Calculations on Pb2BaN2 (P-3m1) (on the lattice of BaCd2N2) with HSE06 hybrid DFT yield a lowest zone-centre optic mode frequency (negative when imaginary) of 91.94 1/cm.
With TASK, we obtain for chalcostibite CuSbS2 (Pnma) (-1% uniaxial strain along [001]) a calculated band gap Eg of 1.24 eV. Experiment gives unstrained CuSbS2 (Pnma) a band gap of 1.5 eV (approximate).
With DFT (PBEsol), we obtain for KLaSe2 (P-3m1) a calculated band gap Eg of 2.22 eV.
Calculations on Lu4Ba3O9 (R32) with SevenNet-0 (machine-learned potential) yield a lowest zone-centre optic mode frequency (negative when imaginary) of 33.29 1/cm.
Calculations on ordered Hf0.75Ti0.25O2 (P-43m) with HSE06+BSE yield a lowest direct exciton binding energy of 0.766 eV, an E_opt (first bright exciton) of 4.548 eV and an index of refraction n at a wavelength of 589 nm accounting for electron-hole attraction of 2.323.
Calculations on ordered Si0.25Ge0.75TeI (P1) with rVV10 (remark: doubtful: it relaxed to a cell whose proportions differ from the given one's by over 8%) yield an E_f of -0.28 eV/atom.
Calculations on InGa3Al2P6 (Pmm2) with PET-OMAD-S+D3(BJ) (machine-learned potential) yield a compression modulus of 82 GPa.
With B1WC, we obtain for AlGa2N2P (Imm2) a calculated band gap Eg of 1.10 eV.
With HSE06 hybrid DFT, we obtain for LiGa2Ge (P4/mmm) (remark: doubtful: it includes the strain energy of another functional's geometry) an E_f of -0.09 eV/atom.
With HSE06 hybrid DFT, we obtain for wurtzite InP (P63mc) a calculated band gap Eg of 1.45 eV. When InP (P63mc) is measured, the band gap is 1.42 eV (nanostructure, 300 K, photoluminescence).
Calculations on InAg4La (F-43m) with MACE-MPA-0 (machine-learned potential) yield a longitudinal sound velocity vl (polycrystalline) of 3.386 km s⁻¹, a vt (polycrystal) of 1.620 km s⁻¹ and a Debye temperature derived from elastic moduli of 195.0 K.
Calculations on InAl5As6 (C222) with DFT-LDA yield a calculated Eg^dir of 1.383 eV.
With DFT (PBEsol), we obtain for YLuPBiO8 (I-4m2) an E_f of -2.45 eV/atom.
Calculations on Al5Nb (Amm2) with WC yield an electronic DOS in a window of about ±0.2 eV centered on the Fermi energy of 0.389 states/eV per atom.
Calculations on AlIn2P2As (P3m1) (+1% biaxial strain in the (0001) plane) with r2SCAN meta-GGA yield an energy relative to the unstrained structure of 2.298 meV per atom and a half-trace of the in-plane stress tensor (compression negative) of 1.490 GPa.
With r2SCAN meta-GGA, we obtain for sodium hydrosulfide (NaHS) (I4/m) (-2.4% biaxial strain in the (001) plane) a lowest zone-centre optic mode frequency (negative when imaginary) of 41.87 1/cm, an average electronic part of the relative permittivity of 3.382, a long-wavelength refractive index n∞ averaged over polarisation directions of 1.839 and a ne − no of -0.112.
Calculations on NbTaSrBaO7 (P1) with DFT (PBEsol) (remark: doubtful: it relaxed to a cell whose proportions differ from the given one's by over 8%) yield an average volume per atom of 18.5 Å³ per atom.
Calculations on thorium nitride bromide (ThNBr) (P4/nmm) with r2SCAN meta-GGA yield an average volume per atom of 22.5 Å³ per atom.
Calculations on Ga2Al5As5Bi2 (R3m) with PET-OMat-S (machine-learned potential) yield an E_f of -0.27 eV/atom.
With rev-vdW-DF2, we obtain for InHfY2N (P4/mmm) a calculated band gap Eg of 0.00 eV.
Calculations on HfCu2Te3 (P21/m) with DFT (PBEsol) yield an average volume per atom of 23.6 Å³ per atom. Experiment gives HfCu2Te3 (C2/m) a volume of 24.42 Å³/atom (diffraction).
Calculations on NiCaF6 (R-3) (+3% uniaxial strain along [1-100]) with DD-r²SCANH yield a calculated Eg^dir of 6.769 eV.
With r²SCAN+D3(BJ), we obtain for Sb2Se2Te (R-3m) (-3% uniaxial strain along [0001]) an average volume per atom of 28.2 Å³ per atom. Measurements on unstrained Sb2Se2Te (R3m) find a volume of 28.79 Å³/atom (diffraction).
With TPSS, we obtain for Sn4Ni3 (C2/m) (at 15 GPa) an electronic DOS in a window of about ±0.2 eV centered on the Fermi energy of 0.349 states/eV per atom.